{"formula": "Si₂CN₄", "sg": "Aea2", "xc": "optB88-vdW", "volume per atom [Å^3/atom]": 13}
{"formula": "CaYAu₂Zn₂", "sg": "C2/m", "xc": "PET-MAD-S 1.6 (machine-learned potential)", "volume per atom [Å^3/atom]": 21}
{"formula": "rock-salt ZnO", "case": "+0.75% uniaxial strain along [001]", "measured": "unstrained ZnO (P63mc): volume = 11.90 Å³/atom (293 K, diffraction)", "xc": "PET-OMat-S+D3(BJ) (machine-learned potential)", "volume per atom [Å^3/atom]": 10}
{"formula": "MgBeSn₂P₂As₂", "sg": "P1", "case": "+2% biaxial strain in the (001) plane", "xc": "DFT (r2SCAN)", "volume per atom [Å^3/atom]": 24}
{"formula": "LaCu₄", "sg": "I4/mmm", "measured": "LaCu4 (I-4m2): volume = 16.92 Å³/atom (diffraction)", "xc": "DFT (PBEsol)", "volume per atom [Å^3/atom]": 16}
{"formula": "Cs₃KAu₄", "sg": "Pm3̄m", "xc": "hybrid DFT (HSE06)", "volume per atom [Å^3/atom]": 49}
{"formula": "Hf₄AlPb", "sg": "I422", "xc": "hybrid DFT (HSE06)", "volume per atom [Å^3/atom]": 22}
{"formula": "LuScN₂", "sg": "R3m", "xc": "PET-MAD-S 1.6 (machine-learned potential)", "volume per atom [Å^3/atom]": 12}
{"formula": "CaCdNH", "sg": "P6₃mc", "xc": "DFT (r2SCAN)", "volume per atom [Å^3/atom]": 15}
{"formula": "La6Tl3In", "sg": "Pmm2", "xc": "PET-MAD-S 1.6 (machine-learned potential)", "volume per atom [Å^3/atom]": 32}
{"formula": "Sn₂Ge₄SiC", "sg": "Fmm2", "case": "+0.8% uniaxial strain along [001]", "xc": "DFT (PBEsol)", "volume per atom [Å^3/atom]": 22}
{"formula": "Na₃CuAgAuC₆", "sg": "Cm", "xc": "hybrid DFT (HSE06)", "volume per atom [Å^3/atom]": 18}
{"formula": "VTaNbIr", "sg": "F4̄3m", "xc": "PET-OMAD-S (machine-learned potential)", "volume per atom [Å^3/atom]": 15}
{"formula": "TiSnTaS₆", "sg": "P3m1", "xc": "BEEF-vdW", "remark": "doubtful: it relaxed to a cell whose proportions differ from the given one's by over 8%", "volume per atom [Å^3/atom]": 23}
{"formula": "V2PtC", "sg": "R3m", "xc": "DFT (PBEsol)", "volume per atom [Å^3/atom]": 11}
{"formula": "W4C3", "sg": "Cmmm", "xc": "DFT (PBEsol)", "volume per atom [Å^3/atom]": 11}